Measurements on BaZrO3 (cubic perovskite, Pm-3m) at ambient pressure find a static permittivity of 36 (ceramic, 300 K, dielectric spectroscopy). At the LDA level, cubic perovskite barium zirconate (at 1.5 GPa) shows a static dielectric constant ε0 of 56.9.
At the PBEsol level, YScInN3 [P3m1, no. 156] shows a static dielectric constant ε0 of 45.4.